tetragonal FeZn₃O₄ in P4̄m2 by r2SCAN+U -> volume per atom 12.0 Å³/atom
tetragonal Ga₃MnTi₄ in P4/mmm by r²SCAN -> volume per atom 15.7 Å³/atom
tetragonal Bi₂MnTi₄ in I4/mcm by r²SCAN -> volume per atom 20.0 Å³/atom
Rb4Al4Si19 in R3c by LAK -> volume per atom 22.0 Å³/atom
triclinic BiYO in P1̄ by r2SCAN+rVV10 -> volume per atom 21.8 Å³/atom
orthorhombic W₃Ti in Immm by r²SCAN -> volume per atom 15.8 Å³/atom
trigonal Ag₃BaP in P3 by r²SCAN -> volume per atom 23.0 Å³/atom
cubic NiPrSb in F4̄3m by r²SCAN -> volume per atom 23.2 Å³/atom
ThSeS in Pnma by r²SCAN -> volume per atom 23.9 Å³/atom
triclinic HgLu₂SiO₆ in P1̄ by r2SCAN+rVV10 -> volume per atom 12.8 Å³/atom
tetragonal InCsPo₂ in I4/mcm by r2SCAN+rVV10 -> volume per atom 41.1 Å³/atom
tetragonal zinc(II) oxide (ZnO) in P4₂/mnm by r²SCAN -> volume per atom 12.3 Å³/atom [observed: ZnO (P63mc): volume = 11.80 Å³/atom (diffraction)]